Compound; Symmetry; System; Theory; Remark; Result; observed
AuLaO2; P6_3/mmc; -; r2SCAN; -; formation energy per atom -2.37 eV per atom; -
YIn; Cmcm; -; HSE06; "doubtful: it relaxed to a cell whose proportions differ from the given one's by over 8%; without LO-TO splitting"; maximum zone-center phonon frequency (no LO-TO splitting) 166 cm⁻¹; -
MnPt2Ni2; C2/m; -; r2SCAN; "not the ground state; without LO-TO splitting"; maximum zone-center phonon frequency (no LO-TO splitting) 243 cm⁻¹; -
hexagonal perovskite BaNiO3; -; -2% [0001] uniaxial strain; r2SCAN; -; lowest zone-center optical phonon frequency (negative if imaginary) 52.50 cm⁻¹; -
Ti2VMoN4; P-6m2; -; PET-OMAD-S (machine-learned potential); -; "elastic stiffness constant C44 182.9 GPa; Hill-averaged Poisson ratio 0.232; isotropic aggregate V_P 9.088 km/s; speed of sound (shear waves, polycrystal) 5.371 km/s; Debye temperature Θ_D from the average sound velocity 843.1 K"; -
Ni2O4Si spinel; -; -; HSE06; -; formation energy per atom -2.10 eV per atom; formation enthalpy -1390 kJ/mol, or -2.058 eV/atom (powder, 298.15 K)
BaSrAuAs; F-43m; -; HSE06; -; lowest zone-center optical phonon frequency (negative if imaginary) 59.49 cm⁻¹; -
Ag2KPTe4; I-42m; -; CAM-B3LYP+SOC; doubtful; calculated direct band gap 3.881 eV; -
ordered BaS0.5Se0.5; R-3m; [0001] axis strained by -2.4%, remaining dimensions unchanged; HLE16; -; calculated direct band gap 3.571 eV; -
Nb5Pd; Cmmm; (010) plane strained biaxially by +1%; HSE06; -; lowest zone-center optical phonon frequency (negative if imaginary) 100.6 cm⁻¹; -
Li2SiTe4Zn; I-42m; -; optB88-vdW; -; formation energy per atom -0.52 eV per atom; -
HfZrTa2Si2; Fmm2; -; r2SCAN; -; formation energy per atom -0.70 eV per atom; -
LaS4Sc3; Pm-3m; -; PBEsol; -; volume per atom 19.4 Å3/atom; -
AgFPbSe; P4/nmm; (001) plane strained biaxially by -1.5%; HISS; -; calculated direct band gap 2.732 eV; -
MgPb3O4; P-43m; -; GAM; doubtful: the cell is unstable against strain in DFT; "elastic stiffness constant C11 82.33 GPa; elastic stiffness constant C12 59.29 GPa; elastic stiffness constant C44 -24.27 GPa"; -
AsGa2InSb2; Imm2; -; N12; -; formation energy per atom -0.13 eV per atom; -